Hf₂TaS₅Se [Cm] ((001) in-plane biaxial strain of +1.5%) was studied in LDA, where its mean density of states in a window of roughly ±0.2 eV centred on EF equals 0.310 states/eV per atom. ordered In₀.₆Al₀.₄As [R3m] ((0001) in-plane biaxial strain of -1%) was studied in r2SCAN, where its lattice constant a equals 4.152 Å, its c lattice constant equals 51.80 Å, its density ρ equals 4.979 g cm⁻³, its average nearest-neighbor distance equals 2.529 Å, its smallest first-neighbour distance of arsenic equals 2.445 Å and its maximum first-shell As–neighbour separation r_max equals 2.647 Å. Within PBEsol, ScYN2 [P3m1] is found to have an elastic constant C13 of 97.04 GPa, an elastic constant C33 of 201.5 GPa, an elastic constant C44 of 104.9 GPa, a ν_VRH of 0.339, a longitudinal acoustic velocity (polycrystalline average) of 6.865 km/s and an aggregate shear-wave velocity VS of 3.385 km/s. lithium vanadium disulfide [C2/m] was studied in PET-OMat-S (machine-learned potential), where its V/N equals 14.8 Å3/atom. As measured, LiVS2 (P-3m1) has a volume of 15.19 Å³/atom (diffraction).